Simulation summary

HISS gives NbPdSi (space group Pnma, #62) (+1% uniaxial strain along [100]) a calculated band gap of 0.00 eV.
PET-OMat-S (machine-learned potential) gives NbAg3Zn2 (space group P4/mmm) an elastic constant C44 of 54.70 GPa, a Poisson's ratio (Hill average) of 0.362, a longitudinal speed of sound in a polycrystal of 4.020 km/s, a transverse speed of sound in a polycrystal of 1.870 km/s and an elastic Debye temperature of 245.4 K.
rVV10 predicts that C18H12 (space group C2/c) (at 1.5 GPa) has a volume of 8.5 Å³/atom. Experiment gives C18H12 (C2/c) at ambient pressure a volume of 9.49 Å³/atom (125 K, diffraction).
DFT (PBEsol) gives ordered W0.5Mo0.5O3 (space group P4/mmm, #123) (at 2.5 GPa) a volume of 13.6 Å³/atom.
PET-MAD-S 1.6 (machine-learned potential) gives MgSc2Ge2 (space group P4/mbm, #127) a volume of 19.3 Å³/atom.
DFT (PBEsol) gives NiCoAl4 (space group P3m1, #156) (remark: doubtful) a density of states within about 0.2 eV of the Fermi level of 0.483 states/eV per atom.
rigid-ion Morse (force field) gives BaSrAl4O8 (space group P-31m) a shear modulus (Hill average) of 45.54 GPa, a Young's modulus (Hill average) of 118.2 GPa, an elastic constant C11 of 187.7 GPa, an elastic constant C12 of 99.78 GPa, an elastic constant C13 of 57.74 GPa and an elastic constant C33 of 115.3 GPa.
DFT (PBEsol) predicts that PbBi2O4 (space group C2/m, #12) has a formation energy of -1.07 eV/atom.
r2SCAN meta-GGA predicts that LaFe2Zn2C (space group P4/mmm, #123) has a volume of 15.2 Å³/atom.
MACE-MPA-0 (machine-learned potential) gives Na4SrCSe (space group P-6m2, #187) (remark: doubtful: it relaxed to a cell whose proportions differ from the given one's by over 8%) a lowest optical phonon at the zone centre (negative if imaginary) of -158.8 cm⁻¹.
r2SCAN meta-GGA predicts that TaZnAl2 (space group I-4m2, #119) has a density of states within about 0.2 eV of the Fermi level of 0.318 states/eV per atom, a mean Fermi velocity of 5.874 10⁵ m/s, a shear modulus (Hill average) of 92.09 GPa, a Young's modulus (Hill average) of 226.0 GPa, an energy relative to the I4/mmm structure of 6.63 meV/atom and a Poisson's ratio (Hill average) of 0.227.
r2SCAN meta-GGA gives Ga4AlInN6 (space group Cmmm, #65) (-0.8% uniaxial strain along [001]) (remark: without LO-TO splitting) a highest zone-center phonon frequency of 726 cm-1.
r2SCAN+D3(BJ) predicts that TaMo3Se6Te2 (space group Cm, #8) (+2% uniaxial strain along [100]) has a calculated band gap of 0.00 eV.
TM predicts that Pb2RuTaO6 (space group P4/mmm, #123) (at 5 GPa) has a calculated band gap of 0.00 eV.
TASK predicts that Rb2Ag2ZrSe4 (space group C222, #21) (at 2 GPa) has an onset of strong absorption (10 per μm) of 3.386 eV, a reflectance at 589 nm of 15.81 %, a refractive index at 589 nm of 2.320, an extinction coefficient at 589 nm of 0.000, a refractive index at 193 nm of 1.853 and an extinction coefficient at 193 nm of 0.686.
r2SCAN+D3(BJ) gives C14H16Cl2N2O6 (space group P-1, #2) (+1.2% biaxial strain in the (100) plane) a volume of 9.5 Å³/atom. Experiment gives unstrained C14H16Cl2N2O6 (P-1) a volume of 9.91 Å³/atom (180 K, diffraction).